ordered PbS0.25Se0.5Te0.25 (P3m1, No. 156)
functional: PBEsol
hole mass (harmonic mean over directions): 0.620 m_e

YSc2Ga2N5 (Imm2), -0.8% uniaxial strain along [001]
functional: r²SCAN
longest distance from Y to its first shell of neighbours: 2.381 Å
mean transverse strain: 0.182 %

NbTi2O6 (C222, No. 21)
functional: PBEsol
magnetic moment: 0.09 μB/atom

tetragonal PbTiO3
functional: PBEsol+U
computed smallest direct gap: 2.515 eV

AlN
functional: PW91
remark: without LO-TO splitting
highest zone-center phonon: 710 cm-1
measured: AlN (F-43m): highest zone-centre phonon 646 cm⁻¹ (film, infrared spectroscopic ellipsometry)

ScInO3 (I4/mcm, No. 140)
functional: PBE
computed smallest direct gap: 1.490 eV

ZrGe5N8 (R-3m, No. 166)
functional: PBEsol
computed band gap: 0.83 eV

fluorite-type CoSi2 (Fm-3m)
functional: r²SCAN
density of states within about 0.2 eV of the Fermi level: 0.320 states/eV per atom
mean Fermi velocity: 7.947 10⁵ m/s